* Cu3Mn (Pmmm), +3% biaxial strain parallel to (001), zero out-of-plane strain: GGA-PBEsol DOS within ~0.4 eV of E_F 0.596 states/eV per atom, maximum spin magnetic moment on a single atom 3.480 μB, ⟨σ_∥⟩ (tension positive) 8.513 GPa
* CoFeGa4O8 (F-43m), at 9 GPa: DFT-LDA (remark: doubtful) DOS within ~0.4 eV of E_F 0.407 states/eV per atom, spin polarization around the Fermi energy -99.75 %
* NbPt2Si3 (Pmc2_1): DFT-LDA DOS within ~0.4 eV of E_F 0.301 states/eV per atom
* Co3NiSi4 (P2_1), (100) plane strained biaxially by +4.5%: DFT-LDA (remark: doubtful: the average over energy may be far from the value at the Fermi level itself, and can even change the other way) DOS within ~0.4 eV of E_F 0.402 states/eV per atom
* NbTi3O8 (C2/m): rev-vdW-DF2 (remark: doubtful) DOS within ~0.4 eV of E_F 0.362 states/eV per atom
* Sc12MnCoTe4 (P-62m), under 4 GPa: GGA-PBEsol DOS within ~0.4 eV of E_F 0.986 states/eV per atom
* InWO3 (Pm-3m), started as R-3c: GGA-PBEsol (remark: doubtful) DOS within ~0.4 eV of E_F 0.248 states/eV per atom
* Zr2TiN3 (P2_1/m), (010) plane strained biaxially by +1%: r²SCAN DOS within ~0.4 eV of E_F 0.360 states/eV per atom
* BiSc6InN8 (C2/m): DFT-LDA DOS within ~0.4 eV of E_F 0.092 states/eV per atom
* Mn2AuIn (P4/mmm): GGA-PBEsol DOS within ~0.4 eV of E_F 0.567 states/eV per atom, maximum spin magnetic moment on a single atom 3.506 μB
* Mo3ReS4Se4 (P3m1), -2.25% biaxial strain parallel to (0001), zero out-of-plane strain: vdW-DF2 DOS within ~0.4 eV of E_F 0.250 states/eV per atom, spin polarization around the Fermi energy 7.00 %, maximum spin magnetic moment on a single atom 0.176 μB
* Hf3Al3C5 (P6_3/mmc), (0001) plane strained biaxially by -1%: GGA-PBEsol DOS within ~0.4 eV of E_F 0.082 states/eV per atom, strain-induced change in total energy 3.896 meV/atom, ⟨σ_∥⟩ (tension positive) -5.401 GPa
* W2TiVO8 (Immm), (001) plane strained biaxially by +2.4%: GGA-PBE (remark: not the ground state; doubtful) DOS within ~0.4 eV of E_F 0.393 states/eV per atom, maximum spin magnetic moment on a single atom 1.423 μB, strain-induced change in total energy 21.38 meV/atom
* WVN2 (C2/c): GGA-PBEsol DOS within ~0.4 eV of E_F 0.457 states/eV per atom
* CdNi3O4 (C2/m): GGA-PBEsol DOS within ~0.4 eV of E_F 0.352 states/eV per atom, maximum spin magnetic moment on a single atom 1.440 μB
* ordered W0.75Mo0.25Si2 (C2/m), uniaxial ε_[010] = +1.5%, ε_⊥ = 0: GGA-PBEsol DOS within ~0.4 eV of E_F 0.127 states/eV per atom, strain-induced change in total energy 3.927 meV/atom, stress along the uniaxial loading direction (positive for tension) 6.317 GPa
* ScBa2Ni3O7 (Pmmm), under 8 GPa: GGA-PBE DOS within ~0.4 eV of E_F 0.504 states/eV per atom, spin polarization around the Fermi energy -25.22 %, maximum spin magnetic moment on a single atom 0.503 μB
* C14 HfAl2 (P6_3/mmc): SCAN (remark: doubtful: the average over energy may be far from the value at the Fermi level itself, and can even change the other way) DOS within ~0.4 eV of E_F 0.326 states/eV per atom
* CoPd (P4/mmm), spins alternating (100) planes: GGA-PBE DOS within ~0.4 eV of E_F 1.704 states/eV per atom, maximum spin magnetic moment on a single atom 1.858 μB, energy relative to the ferromagnetically initialized state 158.0 meV per Co atom [experiment: CoPd (alloy, Fm-3m): ordered moment 2 μB (for Co, neutron diffuse scattering)]
* FeB-type HfSi: DFT-LDA DOS within ~0.4 eV of E_F 0.268 states/eV per atom
* Sr5Cr5Si6 (Cm), keeping the Sr5Mo5Si6 lattice: r²SCAN (remark: doubtful) DOS within ~0.4 eV of E_F 0.398 states/eV per atom, spin polarization around the Fermi energy 5.53 %, maximum spin magnetic moment on a single atom 2.708 μB
* WVSn2S8 (C2/m), -0.75% uniaxial deformation along [010]: GGA-PBEsol DOS within ~0.4 eV of E_F 0.476 states/eV per atom, strain-induced change in total energy 0.183 meV/atom, stress along the uniaxial loading direction (positive for tension) -0.223 GPa
* Rh6B2Sn5 (P-62m), +0.8% uniaxial deformation along [11-20]: GGA-PBEsol DOS within ~0.4 eV of E_F 0.308 states/eV per atom, strain-induced change in total energy 0.580 meV/atom, stress along the uniaxial loading direction (positive for tension) 1.581 GPa
* Hf3CN2 (P6322), +1.6% biaxial strain in the (0001) plane: TPSS DOS within ~0.4 eV of E_F 0.289 states/eV per atom